HSE06+D3(BJ) run on SnSTe (#156) finished: average volume per atom = 25.5 Å³/atom
HISS run on TiSn (I4/mmm) finished: average volume per atom = 21.0 Å³/atom
DFT-PBEsol run on sodium scandium oxide NaScO2 (#141) finished: average volume per atom = 11.2 Å³/atom; vs measured: NaScO2 (R-3m): volume = 11.77 Å³/atom (diffraction)
r2SCAN+D4 run on BiGaO3 (Pcca), +2.4% uniaxial strain along [001] finished: average volume per atom = 13.9 Å³/atom
DFT-r2SCAN run on Tl2H2I3Br (Fmm2) finished: average volume per atom = 32.8 Å³/atom
WC run on magnesium cadmium oxide MgCd2O3 (#9) finished: average volume per atom = 14.8 Å³/atom
HSE06+D3 run on CClN (#59) finished: average volume per atom = 21.5 Å³/atom; vs measured: volume = 21.63 Å³/atom (diffraction)
DFT-HSE06 run on titanium tantalum tungsten nitride Ti2TaWN4 (#139) finished: average volume per atom = 9.8 Å³/atom